DFT results

rock-salt SiC (Fm-3m) | PBE+D3(BJ) (remark: without LO-TO splitting) | highest Γ-point phonon frequency: 432 cm^-1; vs expt.: SiC (3-layer polytype, F-43m): highest zone-centre phonon 795 cm⁻¹ (Raman)
Li7VO6 (R3) | GGA-PBEsol (remark: without LO-TO splitting) | highest Γ-point phonon frequency: 700 cm^-1
NbCu (P63/mmc) | GGA-PBE (remark: without LO-TO splitting) | highest Γ-point phonon frequency: 325 cm^-1
Ge3Si (P-6m2) | GGA-PBEsol (remark: without LO-TO splitting) | highest Γ-point phonon frequency: 453 cm^-1
Ga4P2AsSb (Amm2) | GGA-PBE (remark: without LO-TO splitting) | highest Γ-point phonon frequency: 329 cm^-1
InAlSb2 (R3m), (0001) biaxial strain, ε = -0.75% | GGA-PBEsol (remark: without LO-TO splitting) | highest Γ-point phonon frequency: 309 cm^-1
HfSSe (P3m1) | PBE+D3(BJ) (remark: without LO-TO splitting) | highest Γ-point phonon frequency: 304 cm^-1
TaNbN2 (P-6m2) | PET-OMat-S (machine-learned potential) (remark: without LO-TO splitting) | highest Γ-point phonon frequency: 621 cm^-1